{"compound": "KTlBr₂", "space_group": "R3̄m", "system": "in the unit cell of KTlI₂", "method": "HSE06", "bulk elastic modulus [GPa]": 5}
{"compound": "PtNi₃Si₂", "space_group": "P6̄m2", "method": "SevenNet-0 (machine-learned potential)", "volume [Å^3/atom]": 12}
{"compound": "gamma′-trinickel aluminide", "space_group": "Pm3̄m", "experiment": "ordered moment = 0.075 μB (cubic Cu3Au type (L1_2), for Ni, magnetisation)", "method": "PBEsol", "electronic density of states near the Fermi level (within about 0.2 eV) [states/eV per atom]": 0.897, "mean Fermi velocity ⟨vF⟩ [10⁵ m/s]": 2.374, "near-EF spin polarization [%]": -37.76, "maximum spin magnetic moment on a single atom [μB]": 0.254}
{"compound": "SrNiCoSn₂", "space_group": "P4/nmm", "system": "+1% (001) biaxial strain", "method": "PBEsol", "electronic density of states near the Fermi level (within about 0.2 eV) [states/eV per atom]": 0.845, "elastic strain energy [meV/atom]": 0.908, "average in-plane stress (σxx + σyy)/2 (tensile > 0) [GPa]": 0.863}
{"compound": "beta-CuCNS", "space_group": "R3m", "system": "+0.8% uniaxial deformation along [112̄0]", "method": "HSE06", "electron band mass [m_e]": 0.51}
{"compound": "Sc₅MnPd₄", "space_group": "P4/mmm", "method": "LDA (VWN)", "net magnetization [μ_B/atom]": 0.2}
{"compound": "Co₂Ag₂Ir₃", "space_group": "Cm", "method": "HSE06", "remark": "doubtful: it relaxed to a cell whose proportions differ from the given one's by over 8%", "electronic density of states near the Fermi level (within about 0.2 eV) [states/eV per atom]": 0.327, "near-EF spin polarization [%]": -3.30, "maximum spin magnetic moment on a single atom [μB]": 2.345}
{"compound": "TiCo", "space_group": "Pm3̄m", "system": "uniaxial ε_[111] = -3.6%, ε⊥ = 0", "method": "LDA (VWN)", "electronic density of states near the Fermi level (within about 0.2 eV) [states/eV per atom]": 1.300, "mean Fermi velocity ⟨vF⟩ [10⁵ m/s]": 3.384}
{"compound": "SrLaVO4", "space_group": "I4mm", "method": "PBEsol", "electronic density of states near the Fermi level (within about 0.4 eV) [states/eV per atom]": 0.330, "near-EF spin polarization [%]": 57.33, "modulus of rigidity (Hill average) [GPa]": 77.16, "E_Hill [GPa]": 198.7, "maximum spin magnetic moment on a single atom [μB]": 1.291, "energy relative to the Cmmm phase [meV/atom]": -4.95}
{"compound": "Zr3Pt2NiGe3", "space_group": "P3m1", "method": "HSE06", "theoretical lowest direct band-gap energy E_dir [eV]": 1.818, "hole effective mass mh* harmonically averaged over directions [m_e]": 0.425}
{"compound": "In₂Se (diindium selenide)", "space_group": "Fmm2", "system": "under 4.5 GPa pressure", "method": "PBEsol", "volume [Å^3/atom]": 23}
{"compound": "Mn₂FeSi", "space_group": "P4/mmm", "method": "MACE-MPA-0 (machine-learned potential)", "modulus of rigidity (Hill average) [GPa]": 67.06, "E_Hill [GPa]": 172.6, "elastic stiffness c11 [GPa]": 182.2, "elastic stiffness c12 [GPa]": 87.58, "elastic stiffness c13 [GPa]": 127.9, "elastic stiffness c33 [GPa]": 169.6}
{"compound": "MnP-type MoAs", "space_group": "Pnma", "method": "PBEsol+DMFT", "max. long-lived d moment (PM state) [μB]": 0.148, "largest instantaneous d-electron local moment [μB]": 1.762, "mass enhancement m*/m": 1.143}
{"compound": "Ti₆NbAl₅", "space_group": "P2/m", "method": "r2SCAN", "electronic density of states near the Fermi level (within about 0.4 eV) [states/eV per atom]": 0.771}
{"compound": "RbLi₂BrCl₂", "space_group": "Immm", "method": "HSE06", "distance from rubidium to the furthest atom in its first coordination sphere [Å]": 3.483}
{"compound": "Na₂MgZrSeS₃", "space_group": "C2/m", "system": "C2/m ordered phase, 50% dissimilar pairs", "method": "r2SCAN", "theoretical band gap Eg [eV]": 1.4}